crystal  symmetry  case  observed  functional  remark  result
fcc rhodium  -  -  a = 3.8 Å (cubic close packed, electrolytically deposited)  r2SCANh  -  length of lattice vector a 3.784 Å
rutile-type cobalt(II) fluoride  -  -  shear modulus 39.2 GPa (single crystal, Voigt-Reuss-Hill average of measured single-crystal constants), Poisson's ratio 0.347 (rutile, 298 K, Hill average from single-crystal elastic constants, ultrasonic pulse)  vdW-DF3-opt2  -  polycrystalline shear modulus G 34.3 GPa; tensile modulus (isotropic) 93.3 GPa; aggregate Poisson's ratio 0.361; second-order elastic constant C11 125 GPa; second-order elastic constant C12 103 GPa; second-order elastic constant C13 91.7 GPa
epsilon-tellurium tetraiodide  -  structure relaxed with r2SCAN+rVV10  -  hybrid DFT (HSE06)  -  calculated energy gap 2.25 eV
mullite-type PbAlO(BO₃)  -  -  -  r2SCAN0  -  calculated direct gap E_g^dir 5.19 eV
LuNi2B2C  I4/mmm  -  -  vdW-DF2  -  formation energy -0.43 eV per atom
cubic titanium tetrabromide  -  -  -  DFT (PBE)  -  calculated energy gap 2.86 eV
LiOH  P4/nmm  -  a = 3.546, c = 4.334 Å (red PbO type)  vdW-DF3-opt2  -  length of lattice vector a 3.518 Å; lattice parameter c 4.273 Å
LiNO3  R-3c  -  -  LAK  -  calculated energy gap 3.77 eV
Cu2CdSiS4  Pmn21  -  -  HSEsol  -  formation energy -0.68 eV per atom
chalcopyrite silver aluminum sulfide  -  -  band gap 3.13 eV (single crystal, room-temperature gap)  r2SCANh  -  calculated energy gap 3.18 eV
AgCd2GaS4  Pmn21  -  a = 8.139, b = 6.939, c = 6.601 Å (on the paper's own axes)  DFT (r2SCAN)  -  length of lattice vector a 8.177 Å; unit cell dimension b 6.923 Å; lattice parameter c 6.629 Å
perovskite gadolinium scandate  -  -  -  BLYP  -  calculated direct gap E_g^dir 3.13 eV
chalcopyrite magnesium silicon phosphide  -  -  a = 5.72, c = 10.12 Å (chalcopyrite, 298 K)  revPBE  -  length of lattice vector a 5.782 Å; lattice parameter c 10.313 Å
SrCd₂Sb₂  P3̄m1  structure relaxed with r2SCAN+rVV10  -  G0W0 from r2SCAN, plus r2SCAN's shift by spin-orbit coupling  -  calculated energy gap 0.47 eV
monoclinic gallium telluride  C2/m  -  -  r2SCANh  the highest of several in any direction  zone-center LO phonon frequency 278 cm-1
hcp thallium  -  -  volume 28.04 Å³/atom (5 K, diffraction)  revPBE+D3  -  volume 29.4 Å³/atom
Th₂S₃ (thorium sesquisulfide)  Pnma  -  formation enthalpy -1082.7 kJ/mol, or -2.2443 eV/atom (298 K)  RPBE  -  formation energy -1.87 eV per atom
B19 TiPt  -  -  -  DFT (PBEsol)  -  μ_spin(Ti) 0.00 μB
B2 ruthenium aluminide  Pm3̄m  -  a = 2.992 Å (diffraction)  DFT (PBE)  -  length of lattice vector a 3.004 Å
β-ferrous sulfate  -  -  a = 8.704, b = 6.801, c = 4.787 Å (293 K, diffraction, on the paper's own axes)  r2SCAN+D4  -  length of lattice vector a 8.701 Å; unit cell dimension b 6.741 Å; lattice parameter c 4.773 Å
IrSi₃ (iridium trisilicide)  P6₃mc  -  volume 13.57 Å³/atom (diffraction)  vdW-DF2  -  volume 17.7 Å³/atom
SrIn₂As₂  P6₃/mmc  -  -  PET-MAD, Reuss's bound at 300 K, on a structure that the potential relaxed and DFT didn't  -  incompressibility 46 GPa
Rh₂Si  Pnma  -  -  PET-OMat (a learned potential that was trained on PBE), at its own relaxed structure and not DFT's  -  formation energy -0.73 eV per atom
Mn₃Ta₂O₈  I4₁/a  geometry: r2SCAN+U  -  B3LYP  -  calculated energy gap 3.98 eV